First-principles data

In the lab, unstrained Li2O (Fm-3m) shows a volume of 8.23 Å³/atom (diffraction). We ran DFT (r2SCAN) on Li2O (space group P4_2/mnm) (under biaxial strain of +3% in the (001) plane) and found that its volume per atom is 9.8 Å^3/atom.
We ran DFT (r2SCAN) on SbAlF6 (space group R-3) and found that its cell parameter a is 5.178 Å, its lattice parameter c is 13.99 Å, its volumetric mass density is 4.029 g/cm3 and its mean nearest-neighbour distance is 1.861 Å.
When Ba4SiGeS4Se4 (space group Pm) (-1.5% [010] uniaxial strain) is calculated with hybrid DFT (HSE06), the calculated Eg is 3.15 eV.
When T2-MgAl2C2 (space group P-3m1) is calculated with DFT (r2SCAN), the mean phonon thermal conductivity κph at a temperature of 300 K is 20.54 W/(m K), the κ_lat ⊥ c at 300 K is 23.17 W/(m K), the lattice thermal conductivity parallel to c (300 K) is 15.28 W/(m K) and the orientation-averaged phonon thermal conductivity at 300 K for isotopically pure material is 21.14 W/(m K).
We ran DFT (PBEsol) on TaRhCo (space group P6_3/mmc) and found that its bulk modulus B0 is 272 GPa.
We ran hybrid DFT (HSE06) on BaScIn2 (space group P4/mmm) and found that its density of states within about 0.2 eV of the Fermi energy is 0.588 states/eV per atom and its mean Fermi speed is 5.062 10⁵ m/s.
We ran PET-OMAD-S (machine-learned potential) on Al2NP (space group Cm) and found that its volume per atom is 14.7 Å^3/atom.
When Y6WO12 (space group R-3) (-3% biaxial strain in the (11-20) plane) is calculated with PET-MAD-S 1.6 (machine-learned potential), the strain-induced change in total energy is 20.25 meV atom⁻¹ and the average in-plane stress (tensile positive) is -8.338 GPa.